Calculated properties

Crystal; Symmetry; Case; Theory; Remark; Result; experiment
NaVSi2O6 pyroxene; -; -; r2SCAN meta-GGA; -; energy of cohesion 6.04 eV per atom; -
AlVTe2O8; P21/c, No. 14; structure relaxed with r2SCAN+rVV10; HSE06 hybrid DFT; -; calculated bandgap 3.9 eV; band gap = 2.9 eV (UV-vis diffuse reflectance)
SrBi2O6; P-31m, No. 162; r2SCAN-optimized structure; B3LYP; -; calculated smallest direct band-gap energy Eg,dir 3.17 eV; -
delafossite CuCrO2; -; -; PBE0; the highest polar mode's; TO phonon frequency at Γ 694 cm-1; -
rock-salt BaTe; Fm-3m; on the r2SCAN+rVV10 structure; QSGW with the vertex; -; calculated bandgap 3.1 eV; -
LiGaO2; Pna21, No. 33; -; GGA-PBEsol; -; "elastic stiffness c33 152 GPa; elastic stiffness c44 49.2 GPa; elastic stiffness c66 50.2 GPa"; -
gamma′-Fe4N; Pm-3m; -; MS2; -; spin moment per Fe atom 3.11 μ_B; ordered moment = 2.98 μB (E2_1 cubic, for Fe, 1a site)
Heusler Co2FeGa; -; -; vdW-DF-cx; -; formation enthalpy -0.2 eV per atom; formation enthalpy = -103.2 kJ/mol (powder, 298 K, high-temperature direct synthesis calorimetry)
Hf2InC MAX phase; -; -; HSEsol; -; formation enthalpy -0.9 eV per atom; -
cubic SiAs2; -; -; PBE+D3; -; formation enthalpy 0.0 eV per atom; SiAs2 (Pbam): formation enthalpy = -11.1 kJ/mol (298 K, direct synthesis drop calorimetry)
PbBrF; P4/nmm; -; optB88-vdW; -; formation enthalpy -1.8 eV per atom; -
triclinic CuWO4; P-1; -; r2SCANh; -; "isotropic shear modulus 59.5 GPa; E (polycrystalline average) 154 GPa; isotropic Poisson ratio ν 0.291; elastic stiffness c11 201 GPa; elastic stiffness c12 112 GPa; elastic stiffness c13 111 GPa"; -
calcite-type VBO3; R-3c; -; DFT-LDA; -; "cell length a 4.558 Å; cell length c 14.166 Å"; a = 4.573, c = 14.32 Å (diffraction)
YVO4; I41/amd; -; r2SCAN+rVV10; -; highest zone-centre mode frequency (LO/TO splitting included) 974 cm-1; -
DyVO4; I41/amd, No. 141; -; B3LYP; 4f levels left out; calculated bandgap 4.8 eV; optical gap = 3.72 eV (roughly, at an unstated temperature, by diffuse reflectance, on a polycrystal)
calcite-type FeBO3; R-3c, No. 167; -; HSEsol; -; spin moment per Fe atom 4.07 μ_B; ordered moment = 4.7 μB (for Fe, 77 K)
CuHg(SeO3)2; P21/c; on the r2SCAN structure; r2SCAN0; -; calculated smallest direct band-gap energy Eg,dir 5.14 eV; -
β-MgMoO4; -; -; HSE06 hybrid DFT; -; mean atomic volume 13 Å3/atom; volume = 13.23 Å³/atom (293 K, diffraction)
CdCl2-type FeCl2; -; geometry from r2SCAN+U with rVV10 dispersion; r2SCAN+U+rVV10 with independent particles and HSE06's gap, at 589 nm; -; "index of refraction (n) 1.93; optical anisotropy Δn 0.0966"; refractive index = 1.57 (lawrencite, at 589 nm)
CaC2-type GdC2; -; -; PBE+D3; -; spin moment per Gd atom 6.81 μ_B; -
KAg2SbS4; I-42m; -; SCAN; -; formation enthalpy -0.5 eV per atom; -
Cd4As2I3; Pa-3, No. 205; -; PBE0; -; cell length a 13.172 Å; a = 12.993 Å (diffraction)
rocksalt LaS; Fm-3m, No. 225; -; AM05; without LO-TO splitting; top zone-centre optical mode 264 cm-1; -
n = 2 Ruddlesden–Popper Sr3Ti2O7; -; -; rVV10; -; "cell length a 3.938 Å; cell length c 20.543 Å"; a = 3.9, c = 20.38 Å (Sr3Ti2O7 type)